Computed values

UPtGa5 [P4/mmm] | DFT-HSE06 (remark: not the ground state; doubtful) | net magnetic moment μ: 0.29 μB/atom
BaSrTi2O6 [Imm2] | optB88-vdW | calculated lowest direct bandgap: 1.975 eV [expt.: BaSrTi2O6 (alloy, Pm-3m): smallest direct gap = 3.96 eV (film, optical transmittance)]
ordered Hf0.8Zr0.2Mn [P4/mmm], AFM, alternating (110) planes | v2-sregTM | net magnetic moment μ: 0.00 μB/atom
CrCo4Ga3 [P4/mmm], at 8 GPa | DFT (LDA) | DOS near E_F (about ±0.2 eV): 0.738 states/eV per atom | spin polarisation near the Fermi level: 53.01 % | largest local spin magnetic moment μ_spin: 1.362 μB | MCA energy (positive for easy-axis anisotropy): 0.035 meV per atom | volumetric magnetocrystalline anisotropy K_mc (positive for easy axis, negative for easy plane): 0.527 MJ/m³ | atomic orbital magnetic moment (most magnetic element): 0.005 μB
SrHg2InBi [C2/m], under biaxial strain of -1% in the (010) plane | vdW-DF | volume per atom: 31.5 Å^3/atom
HgCuO [P2_1/m] | DFT-r2SCAN | volume per atom: 17.2 Å^3/atom
ordered InAs0.4Sb0.6 [Imm2] | PET-OMAD-S (machine-learned potential) | volume per atom: 31.9 Å^3/atom
Ti2Pd2Co2ZnAl [P-4m2] | DFT-PBEsol (remark: without LO-TO splitting) | highest Γ-point phonon frequency: 361 1/cm
ordered LaZnAl0.75In0.25 [Pm], -0.75% strain applied along the [100] axis | HISS | DOS near E_F (about ±0.4 eV): 0.413 states/eV per atom | ΔE vs. the undeformed cell: 0.391 meV per atom | uniaxial stress σ (positive in tension): -0.739 GPa
vacancy-ordered double perovskite Rb2SeBr6, +1.2% strain applied along the [111] axis | TASK | calculated band gap: 2.65 eV
SrIn2SnO6 [R-3] | SevenNet-l3i5 (machine-learned potential) | polycrystalline shear modulus in the Voigt-Reuss-Hill approximation: 40.86 GPa | Young's modulus (Voigt–Reuss–Hill average): 104.9 GPa | single-crystal elastic constant C11: 199.6 GPa | single-crystal elastic constant C12: 77.88 GPa | single-crystal elastic constant C13: 33.50 GPa | single-crystal elastic constant C33: 98.98 GPa
ordered InSnSb0.25P0.75 [P-43m] | DFT-PBEsol (remark: doubtful) | DOS near E_F (about ±0.4 eV): 0.370 states/eV per atom
RbBe4P3 [R-3m] | MACE-MPA-0 (machine-learned potential) | K_0: 69 GPa
UPSe [P4/nmm] | DFT-PBEsol | net magnetic moment μ: 0.70 μB/atom [expt.: UPSe (I4/mmm): saturation moment per atom = 0.3433 μB (5 K, spontaneous moment from easy-axis magnetisation)]
NbW3Se6Te2 [P-6m2], -1.6% strain applied along the [1-100] axis | r²SCAN+D3(BJ) | volume per atom: 21.8 Å^3/atom
AgC4As3 [Ima2] | DFT (LDA) (remark: doubtful: it includes the strain energy of another functional's geometry) | formation energy: 0.86 eV atom⁻¹
chromium nitride [I4/mmm] | DFT-HSE06 | largest local spin magnetic moment μ_spin: 2.677 μB [expt.: CrN (NaCl type): ordered moment = 2.4 μB (for Cr, low temperature, neutron diffraction)]
α-cristobalite silica | DFT-HSE06 | cell parameter a: 5.069 Å | lattice constant c: 7.086 Å | density: 2.192 g/cm^3 | average nearest-neighbor distance: 1.609 Å | d_min(Si–first shell): 1.609 Å | longest center-to-vertex distance in the Si coordination polyhedron: 1.609 Å [expt.: a = 4.973, c = 6.926 Å (α-cristobalite), density = 2.26 g/cm³ (cristobalite, X-ray density, phase in fly ash sintered at 1200 C, X-ray diffraction)]
B2CSe [I-42d] | SevenNet-0 (machine-learned potential) | min. optical phonon freq. at Γ (imag. as negative): 238.1 1/cm
SrPb2SnTe4 [P4/mmm] | HLE17 | directionally averaged hole effective mass (harmonic mean): 0.293 m_e
Ag7Cd [Fmmm], lattice parameters set to Ag7In values | DFT-HSE06 | DOS near E_F (about ±0.2 eV): 0.242 states/eV per atom
Au4InSb3 [Cmmm], under biaxial strain of +1.5% in the (010) plane | BEEF-vdW | volume per atom: 25.2 Å^3/atom
L10 CoPt [P4/mmm], under biaxial strain of +1.5% in the (001) plane | rSCAN | volume per atom: 13.6 Å^3/atom [expt.: unstrained CoPt (P4/mmm): volume = 13.34 Å³/atom (diffraction)]
CaCu2As2 [P4/nmm] | PBEsol+SOC | DOS near E_F (about ±0.2 eV): 0.289 states/eV per atom
Hf3B4 [Immm], pressure: 15 GPa | DFT-r2SCAN | DOS near E_F (about ±0.2 eV): 0.331 states/eV per atom
ordered Sr0.5Ca0.5ZrO3 [I-42m] | r²SCAN+rVV10 (remark: doubtful: it includes the strain energy of another functional's geometry) | formation energy: -3.66 eV atom⁻¹
Sc3YSe3S3 [R3] | DFT-PBEsol | directionally averaged hole effective mass (harmonic mean): 0.474 m_e
Fe3Co2Pt6Ni [Amm2], pressure: 3 GPa | DFT-r2SCAN | DOS near E_F (about ±0.4 eV): 0.683 states/eV per atom | spin polarisation near the Fermi level: -54.04 % | largest local spin magnetic moment μ_spin: 3.271 μB
ZrCu2Ga [P63/mmc] | DFT-HSE06 | DOS near E_F (about ±0.2 eV): 0.297 states/eV per atom
Sc4Au3Cu [P4/mmm], under biaxial strain of -0.75% in the (001) plane | MACE-MPA-0 (machine-learned potential) | ΔE vs. the undeformed cell: 0.798 meV per atom | mean in-plane stress (negative in compression): -0.890 GPa
CsNa2SbSe4 [I-42m] | DFT-r2SCAN | calculated band gap: 1.98 eV
AuAgIn2 [P3m1] | BLYP | calculated band gap: 0.00 eV